PBEsol gives ZnAlPTe in R3m (remark: without LO-TO splitting) a highest zone-center phonon of 399 cm-1.

HSE06 gives Ca4ZnO5 in I4 (+5.4% shear strain between [001] and [110]) (remark: without LO-TO splitting) a highest zone-center phonon of 455 cm-1.

vdW-DF-C09 gives CdZn4S3Te2 in Imm2 a formation energy of -0.58 eV/atom.

r2SCAN gives In2Ga2AlAs2P3 in Cm an electron effective mass of 0.10 m_e.

r2SCAN gives CaSiP2O8 in C2/m (remark: doubtful) a hole mass (harmonic mean over directions) of 1.739 m_e.

vdW-DF-cx+U predicts that Ba2WMoO8 (barium tungsten molybdenum oxide) in I-4 has a theoretical band gap of 4.35 eV.

PET-MAD-S 1.6+D3(BJ) (machine-learned potential) gives Rb2AgAuTe2 (rubidium silver gold telluride) in P-6m2 (remark: without LO-TO splitting) a highest zone-center phonon of 144 cm-1.

WC gives TlNbO3 in R3m an electron effective mass of 1.01 m_e.

r2SCAN predicts that ordered Sn0.25Ge0.125Si0.625 in P-42m has an electron effective mass of 0.14 m_e.

r2SCAN+D3(BJ) predicts that I8BrCl3 in P1 (-2.25% (100) biaxial strain) has a lowest optical phonon at the zone centre (negative if imaginary) of 14.62 cm⁻¹.

HSE06 predicts that the La-Au compound La2Au in Fm-3m has a volume of 33.8 Å³/atom.

PBEsol gives SrLaZn2Si2 (strontium lanthanum zinc silicide) in C2/m a volume of 22.4 Å³/atom.

r2SCAN gives RbLiZnF6 (rubidium lithium zinc fluoride) in P312 (under uniaxial strain of +1.5% in the [0001] direction) (remark: doubtful: the average over energy may be far from the value at the Fermi level itself, and can even change the other way) a density of states within about 0.2 eV of the Fermi level of 1.140 states/eV per atom.

r2SCAN gives AuHg2GaS4 (gold mercury gallium sulfide) in I-42m a volume of 23.5 Å³/atom.

PET-OMAD-S (machine-learned potential) predicts that B2 IrGa has a bulk modulus of 220 GPa.

PBEsol predicts that Cd3Sn2Se2Te3 in R3m has a density of states within about 0.2 eV of the Fermi level of 0.193 states/eV per atom.

r2SCAN gives the Mg-Y-Cu compound MgYCu2 in P6_3/mmc a volume of 18.5 Å³/atom.

r2SCAN+D3(BJ) gives Cs2MgI4 (cesium magnesium iodide) in I4/mmm a theoretical band gap of 3.24 eV.

r2SCAN gives tricopper silicide in Pmmm a theoretical band gap of 0.00 eV.

rigid-ion Morse (force field) gives TiGeO4 in Pmn21 a volume of 9.9 Å³/atom.

PET-OMat-S (machine-learned potential) predicts that CaPdGeSi2 in I4mm has a lowest optical phonon at the zone centre (negative if imaginary) of 93.80 cm⁻¹.

PET-OMAD-S (machine-learned potential) predicts that NbSi5C6 in P3m1 has a formation energy of -0.13 eV/atom.

OFR2 gives orthorhombic nickel monogermanide a volume of 13.2 Å³/atom. In the lab, it shows a volume of 13.40 Å³/atom (diffraction).

r2SCAN gives SrCuTeF in P4/nmm (+2.4% uniaxial strain along [100], other dimensions held) a mean distance to the nearest neighbour of 2.584 Å, a shortest distance from Cu to its first shell of neighbours of 2.661 Å and a longest distance from Cu to its first shell of neighbours of 3.035 Å.

r2SCAN predicts that the Y-Zr-Rh compound Y2ZrRh3 in P-3m1 has a density of states within about 0.2 eV of the Fermi level of 0.594 states/eV per atom, a Drude plasma energy (mean over directions) of 4.595 eV, a Drude plasma energy (in the basal plane) of 4.684 eV, a Drude plasma energy (along c) of 4.410 eV, a resistivity times mean free path, ρλ (mean over directions) of 13.71 10⁻¹⁶ Ω m² and a resistivity times mean free path, ρλ (in the basal plane) of 13.24 10⁻¹⁶ Ω m².

HSE06 predicts that the Ti-Cu-Zn-Al compound TiCu4ZnAl2 in P4/mmm has a volume of 13.5 Å³/atom.

HSEsol gives the Ti-Rh-Ni-Cu compound TiRhNiCu in Pmmm (remark: without LO-TO splitting) a highest zone-center phonon of 276 cm-1.

PBEsol predicts that Ag2Sc2SeSTe2 in P1 (on the lattice of Ag2In2SeSTe2) (remark: without LO-TO splitting) has a highest zone-center phonon of 333 cm-1.

PET-MAD-S 1.6 (machine-learned potential) gives Ag2PbSnCl6 (silver lead tin chloride) in R3 a formation energy of -1.00 eV/atom.

r2SCAN+SOC gives the Ca-La-Ru compound Ca2La2Ru in P4/mmm a density of states within about 0.4 eV of the Fermi level of 0.906 states/eV per atom.

r2SCAN+rVV10 gives Ti5MoAl2C4 (titanium molybdenum aluminum carbide) in P-3m1 a formation energy of -0.79 eV/atom.

HISS gives KRb2Cu3As2 in R-3m a volume of 27.3 Å³/atom.